Within evGW@r2SCAN, tetragonal InTaO4 (I4_1/a, No. 88) (with the lattice vectors of BiTaO4) is found to have a calculated E_g^dir of 4.084 eV.
Within DD-PBE0+SOC, trigonal Be2CdZn3Te6 (P3m1, No. 156) (+4.5% shear deformation between [1-100] and [11-20]) is found to have a calculated E_g^dir of 1.767 eV.
Within HLE17, 2H-WS2 is found to have a calculated E_g^dir of 1.703 eV. When it is measured, the smallest direct gap is 2.0 eV (300 K, A exciton transition energy, exciton binding not added).
BiSeBr (P21/m) (+1.12% shear strain between [010] and [100]) was studied in HSE06+D3, where its calculated E_g^dir equals 2.339 eV, its strain energy E_s equals 0.055 meV per atom and its shear stress component equals 0.046 GPa. When BiSeBr (Pnma) is measured, the smallest direct gap is 1.54 eV (film, room-temperature photoluminescence peak).